First-principles data

monoclinic F4MgMn (No. 13) / r2SCAN+U+rVV10 / cell volume per atom: 12 A^3/atom
nickeline (nickel arsenide) (No. 194) / DFT-PBE / cell volume per atom: 15 A^3/atom; vs lab value: volume = 14.07 Å³/atom (diffraction)
orthorhombic Al4NiSc (No. 63) / DFT-r2SCAN / cell volume per atom: 16 A^3/atom
cubic CrIr3 (No. 221) / DFT-PBE / cell volume per atom: 14 A^3/atom
BaAg2Pb2 (I4/mmm) / DFT-r2SCAN / cell volume per atom: 29 A^3/atom
Ti2CBr2 (P-3m1) / r2SCAN+rVV10 / cell volume per atom: 17 A^3/atom
monoclinic NiSc3Si3 (No. 12) / DFT-r2SCAN / cell volume per atom: 17 A^3/atom
orthorhombic AgLaOSe (No. 67) / DFT-r2SCAN / cell volume per atom: 21 A^3/atom